SnF4 (C2/c), at 2 GPa
functional: PET-OMat-S+D3(BJ) (machine-learned potential)
mean atomic volume: 11.5 Å^3/atom
observed: SnF4 (I4/mmm) at ambient pressure: volume 13.01 Å³/atom (diffraction)